Compound	Space group	System	experiment	Theory	Result
Sc2TeSe	No. 123	-	-	DFT-r2SCAN	c13 22.01 GPa; c33 183.5 GPa; c44 19.47 GPa; VRH Poisson's ratio 0.293; longitudinal sound velocity vl (polycrystalline) 4.823 km/s; vt (polycrystal) 2.610 km/s
Ag3AlB8	No. 191	fixed Mg3AlB8 cell	-	DFT-r2SCAN	computed Eg 0.00 eV
CdCN2	R-3m	-0.8% biaxial strain in the (0001) plane	unstrained CdCN2 (R-3m): volume = 13.10 Å³/atom (diffraction)	DFT-r2SCAN	volume per atom 13.2 Å3/atom
V2MoSn	No. 40	-	-	DFT (LDA)	D(E) averaged from about 0.2 eV below to about 0.2 eV above EF 0.689 states/eV per atom